Computed values

Q: What does DFT (PBEsol) give for ordered Mg0.4Cd0.6Te [R3m]?
A: The lowest ω_opt(Γ) (< 0 if imaginary) is 20.10 cm⁻¹.

Task: estimate the DFT (PBEsol) result for Li2GaBSe4 [I-4].
Answer: low-frequency dielectric constant 8.7

Task: estimate the AM05 result for ordered Na0.5Li0.5BeSb [P-3m1] (under uniaxial strain of +1.2% in the [11-20] direction).
Answer: average volume per atom 19.7 Å3/atom

Task: estimate the DFT (r2SCAN) result for SrAuO2 [C2/m].
Answer: ΔEf -1.69 eV/atom

Task: estimate the DFT (r2SCAN) result for MgGaAl [I4mm].
Answer: average volume per atom 18.1 Å3/atom

Q: What does PET-OMat-S (machine-learned potential) give for NbNi2Si2 [I4/mmm] (remark: without LO-TO splitting)?
A: The highest-frequency Γ mode without LO–TO splitting is 536 cm⁻¹.

Q: What does DFT (PBEsol) give for InAlBi2 [Pmmn]?
A: The density of electronic states g(E) within roughly 0.2 eV on either side of the Fermi level is 0.412 states/eV per atom.

Q: What does DFT (LDA) give for ordered Mg0.5Zn0.5O [P4/mmm] (at 10 gigapascals)?
A: The average volume per atom is 8.8 Å3/atom.

Task: estimate the r2SCAN+SOC result for FePtCu2 [P4mm].
Answer: net spin moment 0.82 μB/atom

Q: What does MACE-MPA-0 (machine-learned potential) give for PbSi5 [C2/m]?
A: The average volume per atom is 23.3 Å3/atom.

Task: estimate the DFT (r2SCAN) result for Mg2HgZn3Te6 [P3m1].
Answer: lowest ω_opt(Γ) (< 0 if imaginary) 19.14 cm⁻¹, direction-averaged lattice contribution to the thermal conductivity at 300 K 2.788 W/m·K, 300 K lattice thermal conductivity (LTC) transverse to the c axis 3.495 W/m·K and isotropic average of the lattice thermal conductivity tensor at 300 K in the absence of isotopic disorder 2.869 W/m·K

Q: What does DFT (PBEsol) give for W2RhCu [I4/mmm]?
A: The lowest ω_opt(Γ) (< 0 if imaginary) is 122.0 cm⁻¹, the basal-plane ρe-ph at 300 K is 41.21 μΩ cm, the c-axis electron-phonon resistivity at 300 K is 99.85 μΩ cm, the electron-phonon coupling parameter is 1.609 and the electron mean free path at 300 K is 2.040 nm.

Q: What does HSEsol give for PdNiCuSn [I-4m2]?
A: The calculated energy gap is 0.00 eV.

Q: What does WC give for La2Fe2O3S2 [I4/mmm]?
A: The density of electronic states g(E) within roughly 0.2 eV on either side of the Fermi level is 0.377 states/eV per atom, the electron spin polarization in an energy window around EF is -71.61 % and the max. atomic spin moment ms is 3.453 Bohr magnetons.
In experiments on it, the ordered moment is 3.3 μB (anti-Sr2MnO2Mn2Sb2 type, tetragonal, for Fe, 1.8 K, neutron powder diffraction).

Q: What does r2SCAN+SOC give for Li2MgGeSeS3 [P1]?
A: The calculated energy gap is 3.04 eV.

Task: estimate the PET-OMat-S (machine-learned potential) result for ordered Cd0.5Zn0.5Te [Pmc2_1].
Answer: ΔEf -0.46 eV/atom

Task: estimate the DFT (PBEsol) result for BaS3 [P-421m].
Answer: average volume per atom 23.6 Å3/atom
When BaS3 (P21212) is measured, the volume is 24.16 Å³/atom (diffraction).

Q: What does hybrid DFT (HSE06) give for ordered MgSe0.5Te0.5 [P3m1] (-1.5% (0001) biaxial strain, out-of-plane dimension fixed)?
A: The calculated minimum direct band gap is 2.655 eV.

Q: What does Stillinger-Weber (force field) give for Zn6S3Se2Te [P3m1] (+1.5% (0001) biaxial strain, out-of-plane dimension fixed) (remark: without LO-TO splitting)?
A: The highest-frequency Γ mode without LO–TO splitting is 433 cm⁻¹.

Q: What does r2SCAN+D3(BJ) give for Ti2HgCl4 [C2/m] (at 1.5 gigapascals)?
A: The lowest ω_opt(Γ) (< 0 if imaginary) is 16.37 cm⁻¹.

Q: What does DFT (r2SCAN) give for AuCuCoSn [P3m1] (at 5 gigapascals)?
A: The cell length a is 3.929 angstrom, the length of lattice vector c is 4.871 angstrom, the theoretical density is 11.18 g/cm^3, the average nearest-neighbor distance is 2.479 angstrom, the d_min(Au–first shell) is 2.556 angstrom and the longest Au–neighbour distance in the first coordination sphere is 2.591 angstrom.

Task: estimate the DFT (r2SCAN) result for CsRbCdZrO4 [I-4].
Answer: ΔEf -2.23 eV/atom

Q: What does DFT (r2SCAN) give for ordered Ba0.5Sr0.5SeO3 [R-3] (under uniaxial strain of +0.5% in the [1-100] direction)?
A: The cell length a is 5.883 angstrom, the length of lattice vector c is 18.06 angstrom, the theoretical density is 4.422 g/cm^3, the average nearest-neighbor distance is 1.895 angstrom, the d_min(Ba–first shell) is 2.798 angstrom and the longest Ba–neighbour distance in the first coordination sphere is 2.803 angstrom.

Task: estimate the MACE-MPA-0 (machine-learned potential) result for ZrVAl2 [P4/mmm].
Answer: arithmetic mean of the Voigt and Reuss shear moduli 51.58 GPa, Hill-averaged Young's modulus 134.1 GPa, stiffness matrix element C11 154.9 GPa, stiffness matrix element C12 72.32 GPa, stiffness matrix element C13 100.1 GPa and stiffness matrix element C33 153.4 GPa